DFT results

Mg3CdO4 in Pmn21, Cu substituting for Cd, 1 in 4 by BEEF-vdW -> net μ_spin per cell 1 μB, max. atomic spin moment ms 0.611 μB
Ge4 Ir3 Pt1 in Pm, Cu_Ir (site 1 of 3), 1 in 12 by r²SCAN+SOC (remark: doubtful: it includes the strain energy of another functional's geometry) -> substitution energy 0.31 eV
Al2 Ru1 Sc3 in P4/mmm, neutral Sc_Ru, 24-atom cell by r2SCAN meta-GGA -> density of states N(E) averaged over approximately EF ± 0.4 eV 0.490 states/eV per atom
Ba2ThCu2Se5 in C2/m, neutral Cu-on-Se antisite (site 1 of 3), 30-atom cell, from the pure elements by PET-OMat-S (machine-learned potential) -> E_f 3.56 eV
FeC₆N₆H₈O₂ in C2/m, S_N (next to 2 C), 1 in 12 by HISS -> calculated E_LUMO − E_HOMO 2.627 eV, net μ_spin per cell 9 μB, max. atomic spin moment ms 3.651 μB
Sr2Ca2SbBiO in I4mm, P substituting for Bi, 1 in 5 by HSE06 hybrid DFT -> calculated largest spacing between adjacent energy levels near the Fermi level 1.412 eV, calculated E_LUMO − E_HOMO 1.412 eV
Ag1 Au6 Zr1 in C2/m, neutral v_Au (next to 2 Ag, 8 Au and 2 Zr), 32-atom cell, from the pure elements by HSE06 hybrid DFT (remark: doubtful: it includes the strain energy of another functional's geometry) -> E_f 1.21 eV
Ge1 K2 Pb1 Se4 Sn1 in Cm by r2SCAN meta-GGA (remark: doubtful) -> directional harmonic mean hole mass ⟨1/mh*⟩⁻¹ 0.332 m₀
Cu1 Sb1 Sn1 in P3m1, neutral Snᵢ, 27-atom cell by optB88-vdW -> density of states N(E) averaged over approximately EF ± 0.4 eV 0.447 states/eV per atom
O6 Sc1 Y3 in R3̄, As_Sc (site 1 of 2), 1 in 4 by r²SCAN+rVV10 -> calculated largest spacing between adjacent energy levels near the Fermi level 3.384 eV, calculated E_LUMO − E_HOMO 3.384 eV
Bi2 Ca1 O2 Sr4 in P4/mmm by HSE06 hybrid DFT -> calculated band gap 1.27 eV
C1 N2 Zr3 in P6̄m2, P_N (site 1 of 2), 1 in 12 by GGA-PBEsol (remark: doubtful: the average over energy may be far from the value at the Fermi level itself, and can even change the other way) -> density of states N(E) averaged over approximately EF ± 0.4 eV 0.277 states/eV per atom
Cs1 F3 Na2 in Immm, S_F (6-fold site), 1 in 15 by r2SCAN meta-GGA (remark: doubtful: it relaxed to a cell whose proportions differ from the given one's by over 8%) -> net μ_spin per cell 1 μB, max. atomic spin moment ms 0.736 μB
Rb2CaCl2I2 in I4/mmm, (100) surface, 10.6 Å film by HSEsol -> ionization potential (IP) 6.28 eV
AgIn2PSe2 in I-4m2 by MACE-MPA-0 (machine-learned potential) -> formation energy -0.35 eV/atom
sulphotsumoite (Bi₃Te₂S), vanadium substituting for Bi (next to 3 S), 1 in 18 by rVV10 -> calculated E_LUMO − E_HOMO 0.000 eV
MgNi2Al in P4/mmm, (110) surface, 4.1 Å film by GGA-PBEsol -> WF 4.14 eV
Ta1 W3, slab cut parallel to the (010) plane, about 9 Å thick ({110} on the underlying cubic axes) by HSE06 hybrid DFT -> density of states N(E) averaged over approximately EF ± 0.2 eV 0.544 states/eV per atom
Ba2 Cu1 N2 in I4/mmm, Rb_Ba, 1 in 10 by SCAN+rVV10 (remark: doubtful: it includes the strain energy of another functional's geometry) -> substitution energy 2.39 eV
Au3 Ca4 Rh1 in R3̄m, (101̄0) facet, 7.2 Å film by GGA-PBEsol -> WF 2.93 eV
Al1 Cu4 Y5 in P4/mmm by vdW-DF3-opt2 (remark: doubtful: it includes the strain energy of another functional's geometry) -> formation energy -0.31 eV/atom
Ca4 Pt3 in R3̄m, (101̄1) facet, 4.1 Å film by HSE06 hybrid DFT -> calculated band gap 0.00 eV
Pd9 Sb2 Zr1 in P4/mmm by HSE06 hybrid DFT -> density of states N(E) averaged over approximately EF ± 0.4 eV 0.351 states/eV per atom
chalcopyrite MgSiAs2 in I-42d by DFT-LDA -> calculated largest spacing between adjacent energy levels near the Fermi level 1.120 eV, calculated E_LUMO − E_HOMO 1.120 eV [lab value: band gap 1.83 eV]